{"formula": "K6CoGe2O8", "sg": "P-1", "xc": "r²SCAN", "maximum local spin moment [μ_B]": 2.620}
{"formula": "Cr2Se3", "sg": "R-3", "case": "+0.75% uniaxial strain along [0001]", "observed": "unstrained Cr2Se3 (R-3): ordered moment 2.6 μB (for Cr, 6.5 K, quoted from the magnetic structure study of Adachi et al.)", "xc": "HSE", "maximum local spin moment [μ_B]": 3.057}